At the DFT (LDA) level, a neutral native antimony interstitial (Sb_{i}) in rhombohedral ordered InP0.5Sb0.5 [R3m, rhombohedral] (28-atom cell) shows a DOS near EF (about ±0.4 eV) of 0.136 states/eV per atom.

According to DFT-PBEsol, tetragonal ordered SrZr0.5Ti0.5O3 [P4/mmm, tetragonal] has an average volume per atom of 12.9 Å³/atom.

According to HSE06@PBE, β-SiC has a computed band gap of 2.26 eV. As measured, it has a band gap of 2.2 eV (3C, bulk).

According to DFT-PBEsol, GaAlNP [Pm] has a DOS near EF (about ±0.4 eV) of 0.069 states/eV per atom.

At the DFT-PBE level, the (1 0 0) surface of monoclinic ordered In0.4Ga0.6As [C2, monoclinic] (18.5 Å film) shows a computed Eg^dir of 0.869 eV. Experiment gives In0.4Ga0.6As (alloy, F-43m) a band gap of 0.9 eV (polycrystal, direct, n-type, extrapolated to 0 K, optical absorption).

At the DFT (LDA) level, a film, in (110) orientation, of CsCl (about 14 Å thick, with I for the outermost Cl) shows an ionization potential of 5.00 eV.

At the DFT (r2SCAN) level, the (11-20) surface of trigonal InGa2PAs2 [P3m1, trigonal] (4.0 Å film) shows an electron affinity (EA) of 3.57 eV.

According to DFT (LDA), the (0 0 1) surface of monoclinic Ru2Rh [C2/c, monoclinic] (6.4 Å film) has a DOS near EF (about ±0.2 eV) of 1.436 states/eV per atom.

At the GLLB-SC level, rutile HfO2 [P42/mnm, tetragonal] shows a computed Eg^dir of 6.891 eV. Experimentally, HfO2 (monoclinic, P21/c) has a smallest direct gap of 5.61 eV (powder, 300 K, diffuse reflectance).

According to DFT (LDA), neutral antisite phosphorus on the aluminum sublattice (P_{Al}) (next to 1 As and 3 P) in trigonal Al3PAs2 [P3m1, trigonal] (under +1.2% of biaxial strain in the (0001) plane ({111} on the underlying cubic axes), 24-atom cell, from the pure elements) (remark: doubtful: it includes the strain energy of another functional's geometry) has a formation energy E_f of 2.64 eV.

At the DFT-PBE level, the (11-20) surface of rhombohedral AlBAsSb [R3m, rhombohedral] (7.8 Å film) shows an average nearest-neighbour interatomic distance of 2.211 Å, an extent of the slab's atomic coordinates along the surface normal of 6.622 Å and a shortest interatomic distance of 2.031 Å.

At the rSCAN level, a sheet of r-BN [R3m] (1 layer) shows an ionization potential of 6.12 eV.

According to PET-OMat-S (machine-learned potential), lead at the aluminum position (Pb_{Al}) in rhombohedral LiAlS2 [R3m, rhombohedral] (1 in 7) has a substitution energy of 2.13 eV.

According to DFT-PBE, C substituting for N (site 2 of 4) in α-Si3N4 [P31c] (1 in 16) has a cell length a of 7.923 Å, a lattice parameter c of 5.615 Å, an average distance from the dopant site to its 3 nearest neighbors of 1.825 Å and a ΔV/V (per-atom volumes) of 1.129 %.

At the DFT-PBE level, rhombohedral MgZrO3 [R3c, rhombohedral] shows a computed Eg^dir of 4.728 eV.

At the DFT-PBEsol level, monoclinic CoNiSi4 [C2/m, monoclinic] shows an average volume per atom of 12.6 Å³/atom.